First-principles data

compound; space group; system; theory; remark; highest-frequency Γ mode without LO–TO splitting [cm⁻¹]; measured
tetragonal Mg₃ZnO₄; P4/nmm, no. 129; (001)-plane biaxial strain: -1.5%; DFT-PBEsol; without LO-TO splitting; 645; -
PdAu7; Fm-3m; -; HISS; without LO-TO splitting; 159; -
tetragonal CoNi₂Ga; P4/mmm, no. 123; -; DFT-HSE06; "doubtful; without LO-TO splitting"; 274; -
cubic MgRhCuSn; F4̄3m, no. 216; -; DFT-r2SCAN; without LO-TO splitting; 265; -
trigonal CdZn₃Se₃Te; P3m1, no. 156; under uniaxial strain of +1.5% in the [112̄0] direction; SevenNet-0 (machine-learned potential); without LO-TO splitting; 203; -
SnPtSe4; Imma; -; PET-MAD-S 1.6 (machine-learned potential); without LO-TO splitting; 217; -
cubic Cs₃SeO₄H; P4̄3m, no. 215; -; DFT-r2SCAN; without LO-TO splitting; 842; -
tetragonal LuHfZr₂N; P4/mmm, no. 123; -; PET-MAD-S 1.6 (machine-learned potential); without LO-TO splitting; 519; -
TaW2VP4; P-6m2; -; DFT-PBEsol; without LO-TO splitting; 441; -
rhombohedral RaB₂H₆; R3m, no. 160; -; DFT-PBEsol; without LO-TO splitting; 2286; -
monoclinic RbHS; P2₁/m, no. 11; -; DFT-r2SCAN; without LO-TO splitting; 2657; -
tetragonal Ga₄As₂PSb; I4̄, no. 82; -; DFT-r2SCAN; without LO-TO splitting; 338; -
LaCu2Ga3; P6/mmm; -; HSEsol; without LO-TO splitting; 251; -
monoclinic Sc₃Tl₂InSe₆; C2/m, no. 12; -; PET-MAD-S 1.6 (machine-learned potential); without LO-TO splitting; 268; -
CdMgTe2; P4/mmm; -; DFT-PBEsol; without LO-TO splitting; 157; -
tetradymite-type Sb₂SeTe₂; -; under an applied pressure of 4 GPa; DFT (LDA); without LO-TO splitting; 191; Sb2SeTe2 (rhombohedral tetradymite-type, R-3m) at ambient pressure: highest zone-centre phonon 168 cm⁻¹ (300 K, polarised micro-Raman)
tetragonal Sc₂MoGa₅; I4mm, no. 107; -; PET-OMat-S (machine-learned potential); without LO-TO splitting; 286; -
tetragonal SrMgPtGe₂; I4̄m2, no. 119; (001)-plane biaxial strain: +0.75%; DFT-HSE06; without LO-TO splitting; 284; -
cubic FrBiN₂; Fd3̄m, no. 227; same cell size and shape as FrNbN₂; DFT-PBEsol; without LO-TO splitting; 1146; -
KBr2; C2/m; +4.5% biaxial strain in the (100) plane; DFT-PBEsol; without LO-TO splitting; 209; -
Mg2Si; Fm-3m; -1.5% biaxial strain in the (110) plane; DFT-HSE06; without LO-TO splitting; 306; unstrained Mg2Si (Fm-3m): highest zone-centre phonon 267 cm⁻¹ (at 300 K)
Fr2WOCl5; I4mm; +1% biaxial strain in the (001) plane; DFT-PBEsol; without LO-TO splitting; 950; -
CaHgO2; P63/mmc; -; MACE-MPA-0 (machine-learned potential); without LO-TO splitting; 741; -
tetragonal LaCu₂BiO₂Se₂; P4mm, no. 99; (100)-plane biaxial strain: +0.5%; DFT-PBEsol; without LO-TO splitting; 421; -
LaHBrI; R3m; -; r²SCAN+D3(BJ); without LO-TO splitting; 939; -
BeMg3Te4; Cm; -1.5% uniaxial strain along [010]; DFT-r2SCAN; without LO-TO splitting; 427; -
hexagonal LaNi₂Al₃; P6/mmm, no. 191; -; DFT-PBEsol; without LO-TO splitting; 431; -
trigonal SrIrO₆I; P312, no. 149; -; PBEsol+U; without LO-TO splitting; 667; -
rhombohedral BaAl₂PbO₆; R3̄, no. 148; -; DFT-HSE06; without LO-TO splitting; 613; -
trigonal GaB₂P₃; P3m1, no. 156; -; DFT-r2SCAN; without LO-TO splitting; 767; -
tetragonal Sc₂RuMg₂; I4/mmm, no. 139; -; DFT-r2SCAN; without LO-TO splitting; 301; -
orthorhombic InGa₃Al₂P₆; Pmm2, no. 25; -; GFN1-xTB (tight binding); without LO-TO splitting; 400; -